Calculated properties

Experiment gives Si0.4Ge0.6 (alloy, amorphous) an optical gap of 1.41 eV (film, hydrogenated alloy). Within hybrid DFT (HSE06), Bi substituting for Si (site 1 of 2) in Ge3Si2 (space group I-4m2) (1 in 20) is found to have a computed widest gap near the Fermi level of 0.896 eV and a computed gap between filled and empty levels of 0.000 eV.
Experimentally, undoped SnO2 (P42/mnm) has a band gap of 3.5 eV (approximate). Cu substituting for Sn in rutile SnO2 (space group P42/mnm) (1 in 8) was studied in hybrid DFT (HSE06) (remark: doubtful: the run may have ended in a false, metastable or unconverged electronic or spin state), where its computed widest gap near the Fermi level equals 1.689 eV, its computed gap between filled and empty levels equals 0.000 eV, its net spin moment of the cell equals 0.000 μB and its largest spin moment on one atom equals 0.003 μB.
Within DD-r2SCANH, the Na_Ca defect in KCaCl3 (space group Cmcm, #63) (1/6 substitution) (remark: doubtful: the step to a band edge, which was taken from another method's bands, may not hold here) is found to have a computed widest gap near the Fermi level of 6.683 eV.
Within rev-vdW-DF2, InSiTe3 (space group P-31m, #162) is found to have a computed widest gap near the Fermi level of 0.235 eV and a computed gap between filled and empty levels of 0.235 eV.
A neutral Al vacancy (site 5 of 7) in Al7P5As2 (space group R3m) (56-atom cell) was studied in vdW-DF-cx (remark: doubtful: the moment doesn't fit the electron count, so bands are partly filled on this k-mesh), where its computed widest gap near the Fermi level equals 0.891 eV and its computed gap between filled and empty levels equals 0.000 eV.
The neutral V_Sn defect (3-fold site) in Sn2Ge2STe3 (space group R3m, #160) (32 atoms per supercell) was studied in hybrid DFT (HSE06), where its computed widest gap near the Fermi level equals 0.618 eV and its computed gap between filled and empty levels equals 0.000 eV.
In the lab, TlBiSSe (trigonal layered, hexagonal setting, S/Se disordered, R-3m) shows a band gap of 0.03 eV (2 K, infrared magneto-transmission). TlBiSSe (space group R3m, #160) was studied in DFT (r2SCAN), where its computed widest gap near the Fermi level equals 0.605 eV and its computed gap between filled and empty levels equals 0.605 eV.
The I_Te defect (site 1 of 6) in CdZn2Te3 (space group P3m1, #156) (1/18 substitution) was studied in hybrid DFT (HSE06), where its computed widest gap near the Fermi level equals 1.454 eV and its computed gap between filled and empty levels equals 0.000 eV.